DFT results

| compound | space group | case | method | remark | result | observed |
|---|---|---|---|---|---|---|
| MgMnVP2O8F2 | P-1 | neutral O vacancy (site 3 of 4), 30-atom cell | HSE06 hybrid DFT | doubtful | computed widest gap near the Fermi level 0.652 eV | - |
| La$_{2}$PbTiO$_{6}$ | R3 | phosphorus-on-oxygen substitution (site 1 of 2), 1/24 substitution | r2SCAN meta-GGA | - | computed widest gap near the Fermi level 1.023 eV; computed gap between filled and empty levels 0.875 eV | - |
| Na$_{2}$AcSbTe$_{4}$ | P2/m | selenium-on-tellurium substitution (next to 1 Ac, 3 Na and 2 Sb), 1/16 substitution | HSE06 hybrid DFT | - | computed widest gap near the Fermi level 1.237 eV; computed gap between filled and empty levels 1.237 eV | - |
| CsGaSe$_{2}$ | C2/c | neutral selenium vacancy, 32-atom host supercell | HSE06 hybrid DFT | - | computed widest gap near the Fermi level 2.741 eV; computed gap between filled and empty levels 2.741 eV | - |
| Ac$_{2}$PH$_{2}$Br | P$\bar{3}$m1 | neutral actinium vacancy, 24-atom host supercell | r2SCAN meta-GGA | - | computed widest gap near the Fermi level 1.704 eV; computed gap between filled and empty levels 0.000 eV | - |
| FeAs2O | Pmc21 | - | GW (G0W0 from r2SCAN) | doubtful: the step to a band edge, which was taken from another method's bands, may not hold here | computed widest gap near the Fermi level 0.611 eV | - |
| HfH$_{2}$Se$_{2}$ | P$\bar{1}$ | - | HISS | - | computed widest gap near the Fermi level 1.712 eV; computed gap between filled and empty levels 1.712 eV | - |
| Ruddlesden–Popper Sr$_{3}$Ti$_{2}$O$_{7}$ | - | tin-on-titanium substitution, 1/8 substitution | evGW0@PBEsol | - | computed widest gap near the Fermi level 4.163 eV; computed gap between filled and empty levels 4.163 eV | undoped Sr3Ti2O7 (I4/mmm): band gap = 3.44 eV (powder, 295 K, diffuse reflectance) |
| post-perovskite MgGeO3 | Cmcm | Zn substituting for Mg, 1 in 6 | DD-PBE0 | - | computed widest gap near the Fermi level 5.572 eV; computed gap between filled and empty levels 5.572 eV | undoped MgGeO3 (Pbca): optical gap = 5.68 eV (polycrystal, 295 K, diffuse reflectance) |
| CsKNa$_{2}$Te$_{2}$ | P4mm | - | HSE06 hybrid DFT | - | computed widest gap near the Fermi level 2.674 eV; computed gap between filled and empty levels 2.674 eV | - |
| ZnSe | P42/mnm | P substituting for Se, 1 in 16 | EV93 | - | computed widest gap near the Fermi level 2.054 eV; computed gap between filled and empty levels 0.000 eV | undoped ZnSe (sphalerite, F-43m): band gap = 2.58 eV (at Γ) |
| ordered CdSe$_{0.4}$Te$_{0.6}$ | Imm2 | - | HSE06 hybrid DFT | - | computed widest gap near the Fermi level 1.306 eV; computed gap between filled and empty levels 1.306 eV | CdSe0.4Te0.6 (alloy): band gap = 1.32 eV (minimum of gap versus composition) |
| Na3GaF6 | R-3 | neutral Na vacancy (site 1 of 2), 30-atom cell | HSE06 hybrid DFT | - | computed widest gap near the Fermi level 8.217 eV; computed gap between filled and empty levels 0.000 eV; net spin moment of the cell 1 μB; largest spin moment on one atom 0.128 μB | - |
| Cd$_{3}$ZnSeTe$_{3}$ | Pmm2 | sulfur-on-tellurium substitution (next to 3 Cd and 1 Zn), 1/12 substitution | r2SCAN+D3(BJ) | - | computed widest gap near the Fermi level 1.098 eV; computed gap between filled and empty levels 1.098 eV | - |
| CaMg2PAs | P3m1 | neutral As interstitial, 30-atom cell | HSE06 hybrid DFT | - | computed widest gap near the Fermi level 0.893 eV; computed gap between filled and empty levels 0.406 eV; net spin moment of the cell 1 μB; largest spin moment on one atom 0.209 μB | - |
| V$_{2}$SiO$_{5}$ | I4$_{1}$/amd | germanium-on-silicon substitution, 1/4 substitution | HSE06 hybrid DFT | - | computed widest gap near the Fermi level 2.356 eV; computed gap between filled and empty levels 2.356 eV; net spin moment of the cell 16 μB; largest spin moment on one atom 1.665 μB | - |
| Na$_{3}$TeH | P6$_{3}$/mmc | phosphorus-on-tellurium substitution, 1/6 substitution | HSE06 hybrid DFT | - | computed widest gap near the Fermi level 2.144 eV; computed gap between filled and empty levels 0.538 eV; net spin moment of the cell 1 μB; largest spin moment on one atom 0.318 μB | - |
| Mg2CdHgSe4 | I-42m | - | HSE06 hybrid DFT | - | computed widest gap near the Fermi level 1.942 eV; computed gap between filled and empty levels 1.942 eV | - |
| Ba$_{2}$Hf$_{3}$O$_{8}$ | C2/m | phosphorus-on-oxygen substitution (site 1 of 3), 1/16 substitution | revPBE0 | - | computed widest gap near the Fermi level 2.339 eV; computed gap between filled and empty levels 1.865 eV; net spin moment of the cell 1 μB; largest spin moment on one atom 0.345 μB | - |
| TlHgGaF6 | P312 | - | HSE06 hybrid DFT | - | computed widest gap near the Fermi level 4.242 eV; computed gap between filled and empty levels 4.242 eV | - |
| rock-salt ZnO | Fm$\bar{3}$m | iron-on-zinc substitution, 1/16 substitution | r2SCAN meta-GGA | doubtful: the moment doesn't fit the electron count, so bands are partly filled on this k-mesh | computed widest gap near the Fermi level 0.993 eV; computed gap between filled and empty levels 0.000 eV | undoped ZnO (wurtzite, P63mc): band gap = 3.2 eV |
| SnGe3Se8 | C2 | Si substituting for Ge (site 2 of 2), 8.33% Si | r2SCAN meta-GGA | - | computed widest gap near the Fermi level 1.941 eV; computed gap between filled and empty levels 1.941 eV | - |
| zinc-blende BP | F$\bar{4}$3m | indium-on-boron substitution, 1/27 substitution | HSE06 hybrid DFT | - | computed widest gap near the Fermi level 1.647 eV; computed gap between filled and empty levels 1.647 eV | undoped BP (adamantine, F-43m): band gap = 2.0 eV (300 K) |
| MgZn$_{5}$Te$_{6}$ | P3m1 | gallium-on-zinc substitution (site 2 of 5), 1/15 substitution | r2SCAN meta-GGA | doubtful | computed widest gap near the Fermi level 1.211 eV | - |